First-principles data

At the MACE-MPA-0 (a learned potential that was trained on PBE), at its own relaxed structure and not DFT's level, Ti2Ag (I4/mmm) shows a heat of formation of -0.07 eV per atom. In experiments on it, the formation enthalpy is -6.901 kJ/mol (powder, direct synthesis calorimetry).

According to r2SCAN meta-GGA, beta-GaS (P63/mmc) has a heat of formation of -0.78 eV per atom. As measured, it has a formation enthalpy of -209.3 kJ/mol (298 K).

According to r2SCAN+rVV10 with independent particles and HSE06's gap, at 589 nm, AlSb (F-43m) (on the r2SCAN+rVV10 structure) has an optical index n of 3.69 and a birefringence magnitude of 0.000. In the lab, it shows a refractive index of 3.4 (approximate).

At the RPBE level, scheelite-type EuWO$_4$ shows a spin moment per Eu atom of 6.71 μB and a spin moment per W atom of 0.04 μB.

At the r2SCAN0 level, chalcopyrite ZnSiAs$_2$ (remark: of the electrons alone, at long wavelengths) shows an optical index n of 3.07 and a birefringence magnitude of 0.0200. In experiments on it, the refractive index is 3.1 (experimental value quoted from a compilation).

According to vdW-DF2, hexagonal Mn$_5$Si$_3$ (P6$_3$/mcm) has a heat of formation of -0.10 eV per atom. When it is measured, the formation enthalpy is -0.2603 eV/atom (298 K).

According to revPBE, pyrite-type MnTe$_2$ has a unit cell dimension a of 6.921 angstrom. When it is measured, a = 6.951 Å (pyrite).

According to BLYP, Rh has a longitudinal sound speed c$_l$ of 5.73 km s⁻¹, a transverse sound velocity of 3.24 km s⁻¹ and a characteristic Debye temperature Θ of 436 K. In experiments on it, the longitudinal speed of sound is 6190 m/s (fcc, 293 K), the transverse speed of sound is 3465 m/s (polycrystal, 293 K) and the Debye temperature is 478 K (calorimetric, low-temperature limit).